Calculated properties

C10H10Cl2HgN6O2 (P-1, no. 2) / optPBE-vdW / V/N: 11.4 Å³/atom; vs experimental value: volume 11.54 Å³/atom (298 K, diffraction)
Co4Sc5Si (P4/mmm, no. 123) / PBEsol (remark: doubtful) / spin polarisation in the vicinity of the Fermi level: 36.08 %